{"formula": "rock-salt aluminium nitride", "case": "at 10 GPa", "measured": "AlN (wurtzite, P63mc) at ambient pressure: band gap 6.1 eV (0 K)", "xc": "GW (G0W0 from PBE)", "calculated VBM–CBM gap [eV]": 6.4}
{"formula": "tetragonal SrPbSnTiO6", "sg": "No. 82", "xc": "HSE", "calculated VBM–CBM gap [eV]": 4.2}
{"formula": "monoclinic ZrGeSiN4", "sg": "No. 8", "xc": "GGA-PBEsol", "calculated VBM–CBM gap [eV]": 0.2}
{"formula": "monoclinic NaInPCl", "sg": "No. 10", "case": "at 3 GPa", "xc": "GGA-PBE", "calculated VBM–CBM gap [eV]": 0.0}
{"formula": "monoclinic PtPdNi2", "sg": "No. 12", "case": "-2% uniaxial strain along [100]", "xc": "BLYP", "calculated VBM–CBM gap [eV]": 0.0}
{"formula": "trigonal C5Si", "sg": "No. 156", "case": "+0.75% biaxial strain in the (0001) plane", "xc": "GW (G0W0 from PBE)", "calculated VBM–CBM gap [eV]": 2.3}
{"formula": "tetragonal ordered Hf0.5Zr0.5O2", "sg": "No. 115", "case": "at 3 GPa", "xc": "HSE06@PBE", "calculated VBM–CBM gap [eV]": 6.3}
{"formula": "trigonal ScInGa2O6", "sg": "No. 164", "xc": "HSE03", "calculated VBM–CBM gap [eV]": 3.3}
{"formula": "monoclinic TaNbO5", "sg": "No. 12", "case": "-1.2% uniaxial strain along [010]", "xc": "r²SCAN", "calculated VBM–CBM gap [eV]": 2.5}
{"formula": "cubic perovskite strontium hafnium oxide", "measured": "band gap 6.1 eV (cubic perovskite)", "xc": "HSE", "calculated VBM–CBM gap [eV]": 5.3}
{"formula": "W2TiVO8", "sg": "Immm", "case": "-2.4% biaxial strain in the (001) plane", "xc": "HSE", "remark": "not the ground state", "calculated VBM–CBM gap [eV]": 0.0}
{"formula": "orthorhombic ordered Sn0.25Ge0.25Si0.5O2", "sg": "No. 47", "xc": "HSE06@PBE", "calculated VBM–CBM gap [eV]": 4.1}
{"formula": "rhombohedral ordered Hf0.5Zr0.5N", "sg": "No. 166", "case": "-2.25% biaxial strain in the (0001) plane, other dimensions held", "xc": "r²SCAN", "calculated VBM–CBM gap [eV]": 0.0}
{"formula": "trigonal InGa2AsSb2", "sg": "No. 156", "xc": "BLYP", "calculated VBM–CBM gap [eV]": 0.0}
{"formula": "hexagonal BiAlO3", "sg": "No. 194", "xc": "PBE+D4", "calculated VBM–CBM gap [eV]": 1.4}
{"formula": "orthorhombic copper silver sulfide (AgCuS)", "sg": "No. 63", "case": "+1.5% biaxial strain in the (001) plane", "measured": "unstrained AgCuS (room-temperature orthorhombic (beta), Cmc21): band gap 0.9 eV (optical diffuse reflectance)", "xc": "GGA-PBE", "calculated VBM–CBM gap [eV]": 0.3}